Relaxed structures from a DFT study of Pt on Y's site in YOF (R-3m)

They can include metastable forms and reference structures, such as a clean host or a free molecule. Learned potentials proposed many of the starting structures, and made any amorphous part.

A periodic cell (F22O22PtY21, charge +1, net moment 2 μB), relaxed in DD-RSH-CAM with forces of up to 0.29 eV/Å left:
66
Lattice="7.5924 -6.5752 0 -7.5924 -2.1917 6.2998 -1.8981 -7.6711 -6.2998" pbc="T T T"
F -0.068 -8.766 -5.559
Y 3.758 -13.146 -4.589
Y -1.884 -9.909 -4.566
Y 1.896 -9.879 -4.522
O 3.795 -11.048 -3.958
O 1.863 -7.65 -3.972
O 1.951 -14.21 -3.932
O -0.016 -10.948 -3.914
O -1.906 -7.668 -3.889
O 5.692 -9.792 -2.357
O -0.017 -13.191 -2.276
O 1.968 -9.873 -2.31
O -1.89 -9.692 -2.224
O -3.624 -6.687 -2.206
O -0.153 -6.699 -2.222
Pt -1.899 -7.675 -1.969
Y 5.698 -7.638 -1.776
Y -3.852 -10.965 -1.697
Y 0.069 -10.965 -1.686
Y 3.857 -10.938 -1.708
Y -5.703 -7.734 -1.695
Y 1.919 -7.719 -1.697
Y -0.026 -4.361 -1.704
F 1.964 -12.082 -0.774
F 1.833 -5.513 -0.772
F -5.715 -12.03 -0.661
F -1.916 -12.001 -0.749
F -7.563 -8.799 -0.66
F 3.823 -8.782 -0.669
F -0.01 -2.225 -0.684
F -4.084 -8.959 -0.568
F 0.297 -8.953 -0.559
F -1.875 -5.137 -0.58
F -1.897 -7.667 0.127
F -1.885 -14.278 0.684
F 0.011 -11.127 0.722
F -5.763 -7.615 0.732
F 5.75 -7.649 0.717
F 3.738 -4.394 0.699
F -3.799 -11.071 0.786
F 1.996 -7.597 0.752
F -3.851 -4.362 0.766
F 0.097 -4.352 0.758
Y -1.894 -12.07 1.741
Y -7.564 -8.755 1.721
Y -3.818 -8.792 1.715
Y 0.019 -8.77 1.704
Y -1.907 -5.455 1.724
Y 3.797 -8.766 1.759
Y -5.691 -5.494 1.767
Y 1.896 -5.484 1.789
O -1.885 -9.8 2.224
O 1.864 -9.86 2.29
O -3.748 -6.624 2.257
O -0.055 -6.597 2.26
O -1.852 -3.278 2.338
O -7.601 -6.649 2.38
O -3.797 -8.793 4.006
O -0.004 -8.756 4.016
O -5.682 -5.483 3.992
O -1.931 -5.477 4.013
O -3.84 -2.225 3.964
Y -3.805 -6.599 4.537
Y -0.033 -6.572 4.54
Y -5.716 -3.297 4.546
F -1.926 -7.658 5.642

A periodic cell (F22O22PtY21, net moment 1 μB), relaxed in DD-RSH-CAM with forces of up to 0.21 eV/Å left:
66
Lattice="7.5924 -6.5752 0 -7.5924 -2.1917 6.2998 -1.8981 -7.6711 -6.2998" pbc="T T T"
F -0.011 -8.783 -5.618
Y -1.893 -9.937 -4.653
Y 3.75 -13.128 -4.513
Y 1.912 -9.857 -4.539
O 0.016 -10.976 -3.971
O 3.811 -10.921 -4.023
O -1.87 -7.677 -4.002
O 1.916 -7.657 -4.014
O -4.013 -6.456 -2.379
O 0.035 -13.181 -2.287
O -1.872 -9.863 -2.331
O 1.919 -9.853 -2.263
O 5.71 -9.84 -2.323
O 0.015 -6.607 -2.333
Pt -1.156 -8.105 -2.244
Y -5.633 -7.697 -1.757
Y 0.091 -11.06 -1.722
Y -3.847 -10.955 -1.724
Y 3.834 -11.008 -1.733
Y 2.023 -7.677 -1.744
Y 5.698 -7.654 -1.75
Y -0.045 -4.359 -1.731
F -5.696 -12.046 -0.682
F -1.874 -12.046 -0.739
F -7.576 -8.792 -0.686
F 3.837 -8.726 -0.683
F 1.895 -5.516 -0.738
F -0.016 -2.208 -0.692
F 1.863 -12.031 -0.627
F -3.969 -8.884 -0.625
F -0.084 -8.75 -0.632
F -1.876 -5.262 -0.599
F 1.863 -7.702 0.647
F -1.885 -14.28 0.685
F -3.768 -11.002 0.69
F -0.021 -10.95 0.694
F -5.726 -7.635 0.7
F 5.763 -7.65 0.703
F -3.843 -4.36 0.726
F 0.089 -4.369 0.692
F 3.785 -4.384 0.709
F -1.906 -7.648 0.911
Y -7.528 -8.728 1.63
Y -1.903 -12.042 1.74
Y 3.788 -8.794 1.728
Y -3.755 -8.74 1.69
Y -1.916 -5.508 1.723
Y 1.914 -5.505 1.747
Y -0.037 -8.739 1.766
Y -5.711 -5.46 1.76
O 3.773 -6.637 2.248
O -1.899 -9.877 2.309
O 1.865 -9.852 2.307
O -7.595 -6.602 2.315
O -3.842 -6.548 2.319
O 0.025 -6.544 2.324
O -1.862 -3.29 2.292
O -3.773 -8.759 3.984
O -0.01 -8.752 4.018
O -5.724 -5.466 4.027
O -1.917 -5.469 4.006
O -3.806 -2.242 3.96
Y -5.7 -3.284 4.539
Y -3.806 -6.566 4.554
Y -0.017 -6.56 4.557
F -1.919 -7.65 5.597

A periodic cell (F22O22PtY21, charge -1), relaxed in DD-RSH-CAM with forces of up to 0.15 eV/Å left:
66
Lattice="7.5924 -6.5752 0 -7.5924 -2.1917 6.2998 -1.8981 -7.6711 -6.2998" pbc="T T T"
F 0.009 -8.788 -5.622
Y -1.883 -9.927 -4.6
Y 3.776 -13.141 -4.492
Y 1.917 -9.862 -4.544
O 0.039 -10.992 -4.002
O 3.822 -10.926 -4.023
O -1.854 -7.695 -4.019
O 1.94 -7.667 -4.034
O -4.044 -6.44 -2.373
O 0.018 -13.17 -2.293
O -1.912 -9.969 -2.334
O 1.927 -9.858 -2.28
O 5.699 -9.834 -2.317
Pt -1.032 -8.176 -2.307
O 0.079 -6.515 -2.335
Y 0.052 -11.018 -1.754
Y 1.968 -7.666 -1.774
Y 3.822 -10.999 -1.732
Y -3.824 -10.936 -1.738
Y -5.651 -7.686 -1.745
Y 5.691 -7.658 -1.743
Y -0.05 -4.379 -1.73
F -5.697 -12.055 -0.685
F -1.871 -12.089 -0.697
F -7.588 -8.789 -0.682
F 3.823 -8.721 -0.681
F 1.93 -5.491 -0.692
F -0.014 -2.195 -0.684
F 1.836 -12.03 -0.624
F -3.994 -8.876 -0.613
F -0.024 -8.765 -0.646
F -1.895 -5.247 -0.587
F -1.886 -14.288 0.698
F -3.763 -11.003 0.682
F -0.033 -10.931 0.694
F 1.868 -7.691 0.659
F 5.74 -7.656 0.704
F -5.735 -7.631 0.715
F -3.869 -4.359 0.713
F 0.075 -4.372 0.706
F 3.817 -4.388 0.706
F -1.903 -7.649 0.911
Y -1.903 -12.042 1.739
Y 3.781 -8.789 1.728
Y -7.537 -8.743 1.691
Y -3.76 -8.736 1.687
Y -1.912 -5.5 1.718
Y 1.92 -5.504 1.742
Y -0.042 -8.739 1.757
Y -5.723 -5.458 1.757
O -1.906 -9.871 2.311
O 1.858 -9.852 2.306
O -7.607 -6.569 2.294
O 3.774 -6.634 2.257
O -3.838 -6.543 2.311
O 0.025 -6.55 2.319
O -1.897 -3.293 2.266
O -3.782 -8.751 3.987
O -0.012 -8.755 4.015
O -5.72 -5.47 4.023
O -1.906 -5.472 4.005
O -3.818 -2.232 3.965
Y -5.705 -3.287 4.549
Y -3.801 -6.561 4.554
Y -0.01 -6.561 4.561
F -1.909 -7.661 5.595

A periodic cell (F22O22PtY21, charge -2, net moment 1 μB), relaxed in DD-RSH-CAM:
66
Lattice="7.5924 -6.5752 0 -7.5924 -2.1917 6.2998 -1.8981 -7.6711 -6.2998" pbc="T T T"
F 0.075 -8.822 -5.652
Y 3.8 -13.173 -4.576
Y 1.928 -9.875 -4.572
Y -1.885 -9.932 -4.513
O -1.89 -7.737 -4.307
O 0.09 -10.976 -4.006
O 3.803 -10.982 -4.017
O 1.918 -7.687 -4.024
O -1.891 -10.161 -2.382
O 0.012 -13.174 -2.277
O 1.942 -9.874 -2.333
O 5.684 -9.82 -2.321
Pt -1.89 -6.768 -2.303
O -3.925 -6.557 -2.305
O 0.146 -6.551 -2.31
Y 3.812 -10.965 -1.749
Y -3.773 -10.948 -1.741
Y -0.001 -10.945 -1.735
Y -5.681 -7.718 -1.721
Y 1.901 -7.719 -1.734
Y 5.688 -7.667 -1.743
Y -0.032 -4.382 -1.734
F -5.68 -12.095 -0.705
F 1.883 -12.052 -0.672
F -7.591 -8.792 -0.677
F 3.767 -8.803 -0.7
F 1.925 -5.466 -0.68
F -0.02 -2.202 -0.695
F -1.897 -12.108 -0.648
F -4.007 -8.906 -0.589
F 0.21 -8.901 -0.589
F -1.901 -5.088 -0.435
F 5.604 -7.716 0.649
F -1.878 -14.225 0.67
F -3.771 -11.025 0.713
F -0.031 -11.019 0.729
F -5.745 -7.636 0.72
F 1.936 -7.632 0.717
F -3.928 -4.372 0.743
F 3.825 -4.419 0.679
F 0.113 -4.373 0.754
F -1.913 -7.643 0.895
Y -1.899 -12.083 1.748
Y -7.582 -8.774 1.73
Y -3.778 -8.761 1.715
Y 3.767 -8.791 1.741
Y -0.042 -8.749 1.711
Y -5.729 -5.47 1.753
Y -1.912 -5.509 1.778
Y 1.927 -5.483 1.772
O -1.907 -9.875 2.294
O 1.837 -9.856 2.309
O -7.597 -6.575 2.317
O -3.843 -6.567 2.328
O 0.028 -6.563 2.321
O 3.808 -6.602 2.309
O -1.957 -3.313 2.275
O -3.791 -8.775 4.012
O -0.02 -8.761 4.017
O -5.717 -5.471 4.019
O -1.899 -5.51 4.024
O -3.84 -2.224 3.978
Y -3.816 -6.584 4.562
Y 0.006 -6.567 4.566
Y -5.718 -3.292 4.56
F -1.893 -7.68 5.624

A periodic cell (F22O22PtY21, charge -3), relaxed in DD-RSH-CAM:
66
Lattice="7.5924 -6.5752 0 -7.5924 -2.1917 6.2998 -1.8981 -7.6711 -6.2998" pbc="T T T"
F 0.173 -8.913 -5.7
O -1.886 -7.829 -4.656
Y -1.867 -9.956 -4.554
Y 1.946 -9.89 -4.558
Y 3.885 -13.207 -4.531
O 0.111 -10.993 -3.989
O 3.814 -10.984 -4.018
O 1.899 -7.687 -4.008
O -1.874 -10.128 -2.401
O 5.673 -9.742 -2.38
O 0.014 -13.182 -2.264
O 1.937 -9.876 -2.333
O -3.901 -6.555 -2.267
O 0.123 -6.55 -2.277
Pt -1.889 -6.617 -2.214
Y -3.754 -10.937 -1.752
Y 3.865 -10.961 -1.737
Y 0.007 -10.938 -1.742
Y -5.671 -7.709 -1.701
Y 1.892 -7.717 -1.737
Y 5.681 -7.648 -1.734
Y -0.106 -4.386 -1.715
F -5.611 -12.126 -0.73
F -1.908 -12.069 -0.677
F 1.87 -12.058 -0.668
F -7.589 -8.8 -0.665
F 3.716 -8.834 -0.707
F 1.959 -5.495 -0.682
F -0.038 -2.208 -0.698
F -4.007 -8.911 -0.579
F 0.219 -8.904 -0.571
F -1.915 -4.533 -0.254
F -1.869 -14.161 0.65
F 5.482 -7.738 0.601
F -3.773 -11.014 0.73
F -0.037 -11.023 0.732
F -5.748 -7.633 0.737
F 1.947 -7.632 0.74
F 3.827 -4.429 0.694
F -4.004 -4.392 0.814
F 0.205 -4.409 0.762
F -1.923 -7.595 0.888
Y -1.904 -12.069 1.743
Y -3.8 -8.753 1.725
Y -0.048 -8.736 1.719
Y -7.669 -8.796 1.773
Y 3.761 -8.799 1.752
Y -5.754 -5.48 1.786
Y -1.917 -5.495 1.777
Y 1.961 -5.493 1.785
O -1.91 -9.824 2.271
O 1.807 -9.849 2.332
O -7.613 -6.568 2.327
O -3.846 -6.571 2.348
O 0.032 -6.563 2.323
O 3.831 -6.61 2.346
O -1.955 -3.301 2.299
O -3.793 -8.779 4.016
O -0.028 -8.752 4.029
O -5.72 -5.471 4.041
O -1.883 -5.509 4.004
O -3.842 -2.231 3.993
Y -3.819 -6.582 4.578
Y 0.007 -6.567 4.571
Y -5.725 -3.292 4.577
F -1.892 -7.652 5.621

A periodic cell (F22O22PtY21, charge +1), relaxed in DD-RSH-CAM with forces of up to 0.16 eV/Å left:
66
Lattice="7.5924 -6.5752 0 -7.5924 -2.1917 6.2998 -1.8981 -7.6711 -6.2998" pbc="T T T"
F -0.073 -8.756 -5.495
Y 3.699 -13.161 -4.553
Y 1.898 -9.876 -4.543
Y -1.906 -9.812 -4.532
O 1.952 -7.678 -4.016
O 3.796 -11.078 -3.918
O -0.101 -10.956 -3.922
O -1.908 -7.421 -3.889
O -0.021 -13.183 -2.262
O 1.95 -9.892 -2.348
O 5.703 -9.79 -2.313
O -1.91 -9.365 -2.297
O -3.826 -6.879 -2.191
O 0.04 -6.899 -2.214
Pt -1.896 -7.44 -1.947
Y 5.713 -7.643 -1.766
Y 3.803 -10.962 -1.729
Y -3.869 -10.915 -1.677
Y 0.057 -10.939 -1.69
Y -5.752 -7.763 -1.685
Y 1.957 -7.759 -1.686
Y 0.037 -4.361 -1.703
F -1.876 -5.497 -1.149
F -1.91 -11.832 -0.906
F -5.728 -11.995 -0.656
F 1.942 -12.012 -0.728
F 1.854 -5.467 -0.71
F 0.028 -2.212 -0.668
F -7.587 -8.836 -0.631
F 3.824 -8.82 -0.648
F -4.151 -9.036 -0.486
F 0.339 -9.048 -0.499
F -1.894 -7.592 0.178
F -1.865 -14.116 0.614
F -5.771 -7.59 0.726
F 1.961 -7.612 0.738
F 5.763 -7.645 0.749
F -3.663 -4.434 0.687
F -0.104 -4.406 0.676
F 3.735 -4.358 0.726
F -3.75 -11.159 0.79
F -0.025 -11.19 0.756
Y -3.786 -8.792 1.725
Y 0.032 -8.777 1.707
Y 3.793 -8.762 1.748
Y -1.884 -12.089 1.789
Y -7.504 -8.777 1.756
Y -5.688 -5.515 1.756
Y -1.897 -5.456 1.824
Y 1.86 -5.489 1.787
O -1.872 -9.8 2.243
O 1.897 -9.894 2.253
O -3.751 -6.623 2.291
O -0.053 -6.599 2.289
O 3.762 -6.567 2.316
O -7.573 -6.677 2.427
O -1.832 -3.255 2.393
O -3.862 -2.227 3.949
O -3.774 -8.786 4.037
O 0.011 -8.76 4.012
O -5.665 -5.481 3.993
O -1.933 -5.48 4.039
Y -5.714 -3.301 4.537
Y -3.801 -6.607 4.567
Y -0.015 -6.57 4.575
F -1.91 -7.663 5.671

A periodic cell (F22O22PtY21, charge -2, atomic moments summing to 0.9 μB), relaxed in r2SCAN with forces of up to 0.14 eV/Å left:
66
Lattice="7.5924 -6.5752 0 -7.5924 -2.1917 6.2998 -1.8981 -7.6711 -6.2998" pbc="T T T"
F 0.045 -8.808 -5.649
Y -1.901 -9.878 -4.578
Y 1.904 -9.854 -4.556
Y 3.757 -13.133 -4.523
O -1.942 -7.65 -4.33
O 0.021 -10.972 -4.01
O 3.818 -10.936 -4.037
O 1.925 -7.658 -4.04
O 0.012 -13.143 -2.268
O -1.957 -9.991 -2.312
O 1.953 -9.888 -2.33
O 5.689 -9.819 -2.301
Pt -1.085 -8.144 -2.326
O -3.967 -6.479 -2.348
O 0.088 -6.474 -2.287
Y 3.821 -11.005 -1.732
Y -3.838 -10.94 -1.733
Y 0.028 -10.933 -1.737
Y -5.648 -7.667 -1.727
Y 1.895 -7.702 -1.748
Y 5.665 -7.652 -1.721
Y -0.05 -4.37 -1.703
F -5.694 -12.057 -0.694
F -1.914 -12.046 -0.703
F -7.599 -8.774 -0.668
F 3.761 -8.764 -0.689
F 1.911 -5.457 -0.673
F -0.027 -2.176 -0.666
F 1.862 -12.015 -0.636
F -3.975 -8.86 -0.613
F -1.901 -5.274 -0.589
F 0.326 -8.96 -0.443
F -1.884 -14.174 0.653
F -3.781 -10.993 0.689
F -0.057 -11.042 0.739
F 5.616 -7.708 0.653
F -5.741 -7.622 0.707
F 1.937 -7.594 0.725
F -3.867 -4.371 0.719
F 0.049 -4.366 0.716
F 3.796 -4.38 0.686
F -1.887 -7.66 0.829
Y -1.908 -12.044 1.736
Y -7.586 -8.762 1.722
Y 3.763 -8.772 1.724
Y -3.777 -8.742 1.692
Y -1.914 -5.492 1.709
Y -0.042 -8.732 1.766
Y -5.737 -5.464 1.756
Y 1.91 -5.478 1.758
O -1.914 -9.855 2.312
O 1.847 -9.852 2.304
O -7.618 -6.576 2.324
O -3.833 -6.555 2.305
O 3.777 -6.604 2.29
O 0.01 -6.542 2.323
O -1.93 -3.294 2.268
O -3.803 -8.752 4.014
O -0.024 -8.745 4.046
O -5.721 -5.456 4.034
O -1.919 -5.484 4.011
O -3.838 -2.217 3.978
Y -3.818 -6.569 4.565
Y -0.003 -6.541 4.584
Y -5.719 -3.27 4.572
F -1.916 -7.652 5.62
